First-principles data

crystal & space group & system & experiment & theory & remark & result \\
\hline
orthorhombic lanthanum ytterbium oxide & No. 62 & - & LaYbO3 (Pna21): volume = 14.65 Å³/atom (diffraction) & r²SCAN & - & atomic volume 14.8 A^3/atom \\
In2CuMnS4 & No. 121 & Tl_In center, substituted fraction x = 1/8 & - & r²SCAN+rVV10 & doubtful: the cells may differ in a second way, such as a distortion that only some of them made, so their differences needn't come from the stated change & ΔE_sub -0.43 eV \\
Ge2SnTe4(110) surface & No. 12 & slab thickness = 11.6 Å & - & r²SCAN+SOC & - & near-Fermi-level density of states (DOS, window half-width ≈ 0.2 eV) 0.194 states/eV per atom \\
NbMo2(001) surface & No. 139 & slab thickness = 19.1 Å & - & HSE06 & doubtful: it includes the strain energy of another functional's geometry & specific surface energy 4.25 J m-2 \\
1T-platinum(IV) selenide & - & - & - & rev-vdW-DF2 & - & E_form -0.38 eV/atom \\
RhPtSi & No. 216 & Pt_Rh[0] center, 48-atom cell, chemical potentials of the pure elements & - & WC & doubtful: it includes the strain energy of another functional's geometry & formation energy E_f -0.05 eV \\
Mg3YCu3(0001) surface & No. 176 & slab thickness = 10.9 Å & - & SOGGA & doubtful: it includes the strain energy of another functional's geometry & specific surface energy 1.17 J m-2 \\
Ni4AlGe & Pmc21 & Tl substituting for Al, 1 in 4 & - & r²SCAN+SOC & doubtful: it includes the strain energy of another functional's geometry & ΔE_sub 2.82 eV \\